compound; symmetry; system; theory; volume [Å³/atom]; experimental value
alpha-cristobalite SiO2; P41212; +1% biaxial strain in the (001) plane; r2SCAN; 14.7; unstrained SiO2 (P41212): volume = 14.35 Å³/atom (diffraction)
Al7P5As2; No. 160; -; PBEsol; 21.1; -